First-principles data

Calculations on omeiite (OsAs2) (geometry: r2SCAN) with QSGW with the vertex yield a calculated Eg^dir of 1.31 eV.

Calculations on Lu2O3 in Ia-3 with B3LYP yield a calculated Eg^dir of 5.63 eV. Measurements on Lu2O3 (Ia-3) find a band gap of 5.5 eV (optical edge).

Calculations on columbite CaNb2O6 (geometry: r2SCAN) with evGW0 yield a calculated Eg^dir of 6.20 eV.

Calculations on monoclinic CdSiO3 with r²SCANh yield a calculated Eg^dir of 4.28 eV. In experiments on it, the band gap is 5.1 eV (powder, 10 K, synchrotron UV-VUV luminescence excitation edge).

Calculations on Na3AlF6 in P21/c with PBE0 yield a calculated Eg^dir of 10.01 eV.

With G0W0 from r²SCAN, we obtain for inverse spinel NiFe2O4 in Imma, No. 74 (using the r2SCAN+U-optimized structure) a calculated Eg^dir of 1.92 eV.

With HSE, we obtain for Tl3AsSe3 in R3m, No. 160 a calculated Eg^dir of 1.43 eV. In experiments on Tl3AsSe3 (R3m), the band gap is 1.3 eV.

With r²SCANh, we obtain for orthorhombic ZnSiN2 a calculated Eg^dir of 5.03 eV.

Calculations on rocksalt BaS (r2SCAN+rVV10 optimized structure) with G0W0 from r²SCAN yield a calculated Eg^dir of 4.01 eV. Experiment gives it a smallest direct gap of 3.94 eV (NaCl structure, 2 K, at X).

With HSE06, corrected for spin-orbit coupling, we obtain for α-PbAlO(BO3) a calculated Eg^dir of 4.06 eV.

Calculations on β-Bi2Mo2O9 with rVV10 yield a calculated Eg^dir of 2.62 eV. Experimentally, Bi2Mo2O9 (P21/c) has an optical gap of 2.7 eV (direct transition assumed, diffuse reflectance Tauc plot).

Calculations on half-Heusler ZrCoSb in F-43m, No. 216 with PBE0 yield a calculated Eg^dir of 3.25 eV.

With PBE0, we obtain for Pb7O4(BO3)Br3 in C2/c, No. 15 a calculated Eg^dir of 3.67 eV.

With G0W0 from PBE, we obtain for demicheleite-(Cl) (BiSCl) in Pnma, No. 62 (r2SCAN+rVV10 optimized structure) a calculated Eg^dir of 2.72 eV. Experiment gives BiSCl (Pnma) a band gap of 1.9 eV (powder).

Calculations on vacancy-ordered double perovskite Cs2SnBr6 in Fm-3m (on the r2SCAN+rVV10 structure) with G0W0 from r²SCAN yield a calculated Eg^dir of 3.59 eV.

Calculations on chalcopyrite CuAlS2 in I-42d, No. 122 with PBE0 yield a calculated Eg^dir of 3.85 eV. When it is measured, the band gap is 3.5 eV (chalcopyrite, direct).

With B3LYP, we obtain for CsYCdSe3 in Cmcm, No. 63 a calculated Eg^dir of 3.30 eV. In experiments on it, the optical gap is 2.54 eV (for light along the 11.1 Å axis, at an unstated temperature, by optical absorption, on a single crystal).

Calculations on zircon-type ZrSiO4 (geometry: r2SCAN) with evGW0 yield a calculated Eg^dir of 7.95 eV.

With PBE0, we obtain for BiVO2(SeO3)2 in P21/c, No. 14 (geometry: r2SCAN) a calculated Eg^dir of 4.43 eV.

With G0W0 from PBE, we obtain for CsDyZnTe3 in Cmcm, No. 63 (r2SCAN+rVV10 optimized structure) (remark: 4f levels left out) a calculated Eg^dir of 2.48 eV. As measured, it has a band gap of 2.12 eV (orthorhombic, approximate).

Calculations on BaNiF4 in Cmc21, No. 36 with RPBE yield a calculated Eg^dir of 1.73 eV.

Calculations on wolframite-type ZnWO4 with revPBE yield a calculated Eg^dir of 2.97 eV.

Calculations on ferroelectric LiNbO3 in R3c with LAK yield a calculated Eg^dir of 4.30 eV. As measured, LiNbO3 (R3c) has a smallest direct gap of 4.3 eV (single crystal, 298 K, direct transition).

With HSE06+D3, we obtain for Ag2VI3O11 in Pbca, No. 61 a calculated Eg^dir of 2.53 eV.

With PBE0, we obtain for BaTi4O9 in Pmmn a calculated Eg^dir of 5.50 eV.

Calculations on CsCl-type CsBr in Pm-3m, No. 221 with rVV10 yield a calculated Eg^dir of 4.21 eV. Experiment gives CsBr (Pm-3m) a band gap of 7.3 eV.

With an optimally tuned hybrid with spin-orbit coupling, we obtain for 2H-MoSe2 (r2SCAN+rVV10 optimized structure) a calculated Eg^dir of 1.63 eV. When it is measured, the smallest direct gap is 1.69 eV (2H, single crystal, 77 K, A exciton series limit, E perpendicular to c, exciton absorption series).

Calculations on scheelite-type SrMoO4 in I41/a (on the r2SCAN structure) with DD-RSH-CAM with spin-orbit coupling yield a calculated Eg^dir of 7.01 eV.

With HSE, we obtain for SmCrO3 in Pnma, No. 62 (remark: 4f levels left out) a calculated Eg^dir of 4.50 eV.

With r²SCAN+D4, we obtain for Sc3CrO6 in R-3, No. 148 a calculated Eg^dir of 3.06 eV.

Calculations on strontianite (SrCO3) in Pnma with HSE yield a calculated Eg^dir of 6.50 eV.

Calculations on PdSe in P42/mbc, No. 135 (geometry: r2SCAN) with GLLB-SC yield a calculated Eg^dir of 0.42 eV.